## Mo2Zn [P-3m1]
r2SCAN results
electron-phonon resistivity at 300 K: 11 micro-ohm cm

## cubic InIr2Mg [Fm-3m, #225]
PBEsol results
electron-phonon resistivity at 300 K: 3 micro-ohm cm

## Sc4ZrO4 [I4/m]
r2SCAN results
electron-phonon resistivity at 300 K: 54 micro-ohm cm

## tetragonal Al3Ru4Mo [P4/mmm, #123]
PBEsol results
electron-phonon resistivity at 300 K: 13 micro-ohm cm

## tetragonal ZrSc2Zn [P4/mmm, #123]
PBEsol results
electron-phonon resistivity at 300 K: 68 micro-ohm cm

## InHf2C MAX phase
r2SCAN results
electron-phonon resistivity at 300 K: 12 micro-ohm cm
measured: resistivity = 20 μΩ cm (polycrystal, 295 K)

## hexagonal Hf2Si [P63/mmc, #194]
PBEsol results
electron-phonon resistivity at 300 K: 35 micro-ohm cm

## V2Al [Cmcm]
PBEsol results
electron-phonon resistivity at 300 K: 57 micro-ohm cm

## Sc2WC2 [C2/c]
PBEsol results
electron-phonon resistivity at 300 K: 32 micro-ohm cm

## orthorhombic V3B4 [Immm, #71]
PBEsol results
electron-phonon resistivity at 300 K: 9 micro-ohm cm

## hexagonal SbCu [P63/mmc, #194]
r2SCAN results
electron-phonon resistivity at 300 K: 13 micro-ohm cm

## BaMg2Ge2 [I4/mmm]
r2SCAN results
remark: doubtful
electron-phonon resistivity at 300 K: 66 micro-ohm cm

## tetragonal Co2CaSi2 [I4/mmm, #139]
r2SCAN results
electron-phonon resistivity at 300 K: 12 micro-ohm cm

## tetragonal ZnPtRhHf [I-4m2, #119]
r2SCAN results
electron-phonon resistivity at 300 K: 9 micro-ohm cm

## trigonal AlMo2 [P-3m1, #164]
r2SCAN results
electron-phonon resistivity at 300 K: 14 micro-ohm cm

## Sc2IrSn [P4/mmm]
r2SCAN results
electron-phonon resistivity at 300 K: 30 micro-ohm cm

## Heusler ZrAu2In [Fm-3m]
PBEsol results
electron-phonon resistivity at 300 K: 25 micro-ohm cm

## tetragonal Ir3Ru3MoTi [P4mm, #99], lattice fixed to that of TiMoRu3Ni3
r2SCAN results
electron-phonon resistivity at 300 K: 12 micro-ohm cm

## trigonal ZrTiC [P3m1, #156]
PBEsol results
electron-phonon resistivity at 300 K: 26 micro-ohm cm

## orthorhombic AlAg3 [Pmm2, #25], lattice fixed to that of Ag3In
r2SCAN results
remark: doubtful: the cells may differ in a second way, such as a distortion that only some of them made, so their differences needn't come from the stated change
electron-phonon resistivity at 300 K: 11 micro-ohm cm
measured: unstrained AlAg3 (P4332): resistivity = 36.4 μΩ cm (298 K)

## hexagonal Ti3Zr3Ge2P [P-62m, #189]
r2SCAN results
remark: doubtful
electron-phonon resistivity at 300 K: 42 micro-ohm cm

## hexagonal TiN [P63/mmc, #194]
PBEsol results
electron-phonon resistivity at 300 K: 18 micro-ohm cm
measured: TiN (face-centred cubic, Fm-3m): resistivity = 21.7 μΩ cm

## tetragonal Al2CuMo5 [P-4m2, #115]
PBEsol results
electron-phonon resistivity at 300 K: 112 micro-ohm cm

## hexagonal Hf4C2AsSe [P-6m2, #187]
r2SCAN results
electron-phonon resistivity at 300 K: 27 micro-ohm cm